First-principles data

rhombohedral ordered Hg₀.₆Zn₀.₄Se [R3m]; DFT (PBEsol) (remark: without LO-TO splitting); highest phonon wavenumber at q = 0 (without LO–TO splitting) 220 1/cm
orthorhombic ordered CuSn₀.₅Ge₀.₅Te₂ [Fmm2], at the lattice parameters of Na₂SnGeTe₄; DFT (PBEsol) (remark: without LO-TO splitting); highest phonon wavenumber at q = 0 (without LO–TO splitting) 172 1/cm
cubic WMnFeAl [F4̄3m], (001) plane strained biaxially by +1%; DFT (PBEsol) (remark: without LO-TO splitting); highest phonon wavenumber at q = 0 (without LO–TO splitting) 359 1/cm
rhombohedral AgInSe₂ [R3̄m], (112̄0) plane strained biaxially by -1.5%; DFT (PBEsol) (remark: without LO-TO splitting); highest phonon wavenumber at q = 0 (without LO–TO splitting) 167 1/cm [observed: unstrained AgInSe2 (I-42d): highest zone-centre phonon 219 cm⁻¹ (single crystal, polarised far-infrared reflectivity at room temperature)]
tetragonal SrCr₂C₂ [I4/mmm], biaxially strained by +1% in the (001) plane, cell otherwise fixed; DFT (PBEsol) (remark: without LO-TO splitting); highest phonon wavenumber at q = 0 (without LO–TO splitting) 620 1/cm
tetragonal HfZr₂Pd [P4/mmm]; DFT (PBEsol) (remark: without LO-TO splitting); highest phonon wavenumber at q = 0 (without LO–TO splitting) 189 1/cm
trigonal ordered In₀.₅Al₀.₅P₀.₂₅As₀.₇₅ [P3m1], (101̄0) plane strained biaxially by -1.2%; PET-MAD-S 1.6 (machine-learned potential) (remark: without LO-TO splitting); highest phonon wavenumber at q = 0 (without LO–TO splitting) 435 1/cm
pyrite-type SiO₂, under 3 GPa; BKS (force field) (remark: without LO-TO splitting); highest phonon wavenumber at q = 0 (without LO–TO splitting) 1113 1/cm [observed: SiO2 (P42/mnm) at ambient pressure: highest zone-centre phonon 966.2 cm⁻¹ (Raman)]
trigonal ordered Mg₀.₂₅Hg₀.₅Zn₀.₂₅S [P3m1]; DFT (PBEsol) (remark: without LO-TO splitting); highest phonon wavenumber at q = 0 (without LO–TO splitting) 359 1/cm
trigonal CaScAu₂Ga₂ [P3̄m1], under 8 GPa; r2SCAN meta-GGA (remark: without LO-TO splitting); highest phonon wavenumber at q = 0 (without LO–TO splitting) 259 1/cm
tetragonal CaAl₂Cu₄ [I4/mmm]; DFT (PBEsol) (remark: without LO-TO splitting); highest phonon wavenumber at q = 0 (without LO–TO splitting) 455 1/cm
monoclinic K₂ZnPbO₄ [P2/m]; SevenNet-l3i5 (machine-learned potential) (remark: without LO-TO splitting); highest phonon wavenumber at q = 0 (without LO–TO splitting) 468 1/cm
tetragonal ordered In₀.₂Ga₀.₈P [I4̄]; DFT (PBEsol) (remark: without LO-TO splitting); highest phonon wavenumber at q = 0 (without LO–TO splitting) 376 1/cm
trigonal MgZn₂Se₃ [P3m1]; DFT (PBEsol) (remark: without LO-TO splitting); highest phonon wavenumber at q = 0 (without LO–TO splitting) 309 1/cm
rhombohedral ordered In₀.₄Ga₀.₆P₀.₈Sb₀.₂ [R3m], (0001) plane strained biaxially by -1.6%; PET-MAD-S 1.6 (machine-learned potential) (remark: without LO-TO splitting); highest phonon wavenumber at q = 0 (without LO–TO splitting) 381 1/cm
A15 V3Sn [Pm-3n], -1.5% uniaxial strain along [110]; HSE06 hybrid DFT (remark: without LO-TO splitting); highest phonon wavenumber at q = 0 (without LO–TO splitting) 270 1/cm
trigonal KLaSrF₆ [P3]; HSE06 hybrid DFT (remark: without LO-TO splitting); highest phonon wavenumber at q = 0 (without LO–TO splitting) 396 1/cm
tetragonal ordered Sr₂LaAl₀.₅In₀.₅O [I4/mmm], at the lattice parameters of Ca₄La₂AlInO₂; HSE06 hybrid DFT (remark: without LO-TO splitting); highest phonon wavenumber at q = 0 (without LO–TO splitting) 426 1/cm
Be2C3 [Pnnm], +1.2% uniaxial strain along [010]; r2SCAN meta-GGA (remark: without LO-TO splitting); highest phonon wavenumber at q = 0 (without LO–TO splitting) 1873 1/cm
1T-HfS₂, under 2 GPa; rev-vdW-DF2 (remark: without LO-TO splitting); highest phonon wavenumber at q = 0 (without LO–TO splitting) 340 1/cm [observed: HfS2 (P-3m1) at ambient pressure: highest zone-centre phonon 336 cm⁻¹ (single crystal, Raman scattering)]
tetragonal Be₂CuInTe₄ [I4̄2m]; PET-OMat-S (machine-learned potential) (remark: without LO-TO splitting); highest phonon wavenumber at q = 0 (without LO–TO splitting) 446 1/cm
InGaAl3As5 [Imm2]; PET-OMAD-S (machine-learned potential) (remark: without LO-TO splitting); highest phonon wavenumber at q = 0 (without LO–TO splitting) 374 1/cm
trigonal Cd₅ZnS₄Se₂ [P3m1]; Stillinger-Weber (force field) (remark: without LO-TO splitting); highest phonon wavenumber at q = 0 (without LO–TO splitting) 437 1/cm
trigonal TiNbNi₂Zn₂ [P3̄m1], uniaxially strained by +2% along [11̄00]; PET-OMat-S (machine-learned potential) (remark: without LO-TO splitting); highest phonon wavenumber at q = 0 (without LO–TO splitting) 314 1/cm